Computed values

## 4H hexagonal Ag
EAM (force field) results
elastic modulus C44: 23.44 GPa
VRH Poisson's ratio: 0.369
speed of sound (longitudinal, polycrystalline): 3.711 km s⁻¹
transverse elastic wave velocity in the polycrystal: 1.689 km s⁻¹
Debye temperature from elastic wave velocities: 219.8 K
measured: Ag (Fm-3m): longitudinal speed of sound 3650 m/s (298 K), transverse speed of sound 1.61 km/s (polycrystal, 295 K), Debye temperature 214 K (from elastic constants, from experimental elastic constants); Ag (fcc, Fm-3m): Poisson's ratio 0.38

## AlSiGeTaO8 (I-4m2), -0.5% (001) biaxial strain
LDA results
calculated band gap: 3.74 eV

## ordered MoS0.5Se1.5 (P3m1)
HSE06 results
calculated minimum direct band gap: 1.374 eV

## GeSi2N4 (P2_1/m), -1% (001) biaxial strain
PBE results
volume per atom: 11.2 Å³ per atom

## BiNbBr8 (C2/m)
PET-OMat-S+D3(BJ) (machine-learned potential) results
remark: without LO-TO splitting
highest phonon wavenumber at q = 0 (without LO–TO splitting): 276 cm⁻¹

## InLiH2F2 (R3m), at p = 8 GPa
PET-OMat-S (machine-learned potential) results
volume per atom: 10.0 Å³ per atom

## GeSi3O8 (C2), at 12 GPa
SevenNet-l3i5 (machine-learned potential) results
volume per atom: 11.0 Å³ per atom

## YTl3 (Pm-3m), at the lattice parameters of YIn3
PBEsol results
remark: doubtful
mean Fermi speed: 7.740 10⁵ m/s

## ordered Mo0.25W0.75Se2, 2D sheet, +2% in-plane biaxial strain
HSE06@PBE results
calculated band gap: 1.72 eV

## VNb2N3 (P-6m2), at the lattice parameters of VW2N3
PBEsol results
nearest-neighbor distance averaged over all atoms: 2.124 Å
avg. NN distance at the Nb site (6 neighbors): 2.174 Å

## RuWCrN3 (P3m1)
MACE-MPA-0 (machine-learned potential) results
remark: without LO-TO splitting
highest phonon wavenumber at q = 0 (without LO–TO splitting): 570 cm⁻¹

## Hf3Ti2MoN6 (Pm), biaxially strained by -2.4% in the (010) plane, cell otherwise fixed
r²SCAN results
remark: doubtful
energy relative to the unstrained structure: 27.48 meV/atom

## ZrTi2NbN4 (P2/m)
PBE results
density of electronic states g(E) within roughly 0.2 eV on either side of the Fermi level: 0.416 states/eV per atom

## CrN (I4/mmm), [001] axis strained uniaxially by +1%
revPBE results
net magnetization: 0.00 Bohr magnetons per atom

## Cd6S2SeTe3 (Cm), +1% (001) biaxial strain
HSE06@PBE results
calculated band gap: 1.37 eV

## Pd3Au3Sn2 (R-3m)
r²SCAN+rVV10 results
remark: doubtful: it includes the strain energy of another functional's geometry
heat of formation: -0.25 eV/atom